Simulation summary

At the LDA level, AuCu3Sn4 in C2 (-1% (001) biaxial strain) shows an atomic volume of 19 Å³/atom.

At the EAM (force field) level, Ta3W2Pt5 in P4/mmm (remark: doubtful: it relaxed to a cell whose proportions differ from the given one's by over 8%) shows an atomic volume of 17 Å³/atom.

At the MACE-MPA-0 (machine-learned potential) level, TaNb2C3 in Immm shows an atomic volume of 11 Å³/atom.

At the rev-vdW-DF2 level, SrNaInHg in P4/nmm shows an atomic volume of 29 Å³/atom.

At the MACE-MPA-0 (machine-learned potential) level, ordered HfGe0.5Si0.5O4 in I-4 (under an applied pressure of 6 GPa) shows an atomic volume of 10 Å³/atom.

According to GFN1-xTB (tight binding), ordered Ga0.75Al0.25P in P3m1 has an atomic volume of 22 Å³/atom.

According to GFN1-xTB (tight binding), trititanium pentoxide in C2/m (+0.5% (100) biaxial strain) has an atomic volume of 10 Å³/atom. In experiments on unstrained Ti3O5 (C2/m), the volume is 10.93 Å³/atom (diffraction).

At the SevenNet-l3i5 (machine-learned potential) level, ordered Hf0.25Zr0.25Ti0.5O2 in C222 shows an atomic volume of 13 Å³/atom.

According to PET-MAD-S 1.6 (machine-learned potential), ordered AlSb0.25P0.75 in P-43m has an atomic volume of 23 Å³/atom.

At the PBEsol level, ordered Mg0.25Cd0.75O in Cm (under an applied pressure of 5 GPa) shows an atomic volume of 14 Å³/atom.

According to PBEsol, La3FeAl2O9 in P4/mmm (uniaxial strain ε = +1% along [001]) has an atomic volume of 11 Å³/atom.

According to LDA, MnTiS2Br2 in Pmm2 has an atomic volume of 20 Å³/atom.

At the PBEsol level, MgLa2O4 in I4/mmm shows an atomic volume of 13 Å³/atom.

According to SevenNet-l3i5 (machine-learned potential), ordered Hg0.5Zn0.5Se in P3m1 has an atomic volume of 27 Å³/atom.

At the rev-vdW-DF2 level, TaWS4 in P-6m2 shows an atomic volume of 19 Å³/atom.

At the PBEsol level, BaZnCO3F2 in P63/m shows an atomic volume of 12 Å³/atom. As measured, BaZnCO3F2 (P63/m) has a volume of 12.56 Å³/atom (diffraction).

According to LDA, SnPbHf2O6 in Amm2 (-1% (010) biaxial strain) has an atomic volume of 14 Å³/atom.

According to PBEsol, calcium copper oxychloride in I4/mmm has an atomic volume of 16 Å³/atom. Experiment gives it a volume of 15.99 Å³/atom (diffraction).

At the rev-vdW-DF2 level, SnHg3Se3Te in P4mm shows an atomic volume of 26 Å³/atom.

According to PBE+D3(BJ), Ge5SiP6 in Cm (uniaxial strain ε = +2.4% along [100]) has an atomic volume of 20 Å³/atom.

According to PET-MAD-S 1.6+D3(BJ) (machine-learned potential), hydrogen in I4/mmm has an atomic volume of 14 Å³/atom.

At the GFN1-xTB (tight binding) level, Ga3Al3As5Sb in P3m1 (+1.5% biaxial strain in the (10-10) plane) shows an atomic volume of 24 Å³/atom.

According to PET-OMat-S+D3(BJ) (machine-learned potential), zirconium nitride chloride in R-3m (-3% (0001) biaxial strain) has an atomic volume of 16 Å³/atom. Experimentally, unstrained ZrNCl (R-3m) has a volume of 17.29 Å³/atom (diffraction).

According to PBE, TaWSi4 in C2/m (+1.2% biaxial strain in the (010) plane) has an atomic volume of 14 Å³/atom.